Calculated properties

Compound  Symmetry  Case  Functional  Remark  Result  measured
KNO3  R3m  +2% uniaxial strain along [1-100]  LDA  doubtful: it relaxed to a cell whose proportions differ from the given one's by over 8%  calculated smallest direct gap 2.700 eV  -
cubic ordered SrTe$_{0.75}$Se$_{0.25}$  #221  -  PBEsol  -  mass density 4.856 g/cm3; average nearest-neighbor distance 3.262 Å; lattice parameter a 6.525 Å; average distance from the Sr site to its 6 nearest neighbors 3.262 Å  -
tetragonal SnF$_2$  -  -  SevenNet-l3i5 (machine-learned potential)  -  formation energy per atom -2.3 eV per atom  SnF2 (C2/c): formation enthalpy = -672.1 kJ/mol (at 298 K, by solution calorimetry)
AlFeO$_2$Cl$_2$  -  free-standing 2D crystal  PBE  not the ground state; doubtful  workfunction 6.5 eV  -
Hf2Ti3VN6  Cm  +1.5% uniaxial strain along [001], other dimensions held  PBE  -  density of states N(E) averaged over approximately E$_F$ ± 0.4 eV 0.406 states/eV per atom  -
trigonal ZrS$_2$  #164  -  GW (G0W0 from PBEsol)  -  calculated smallest direct gap 2.378 eV  -
orthorhombic Tl$_6$SiGeF$_{14}$  #65  P = 6 GPa  revPBE  -  average electron effective mass 0.47 m_0  -
rhombohedral ordered Ga$_{0.5}$In$_{0.5}$N  #166  lattice fixed to that of GaScN$_2$  PBEsol  -  calculated smallest direct gap 0.885 eV  Ga0.5In0.5N (alloy, wurtzite, P63mc): band gap = 1.75 eV (film, 295 K, optical absorption)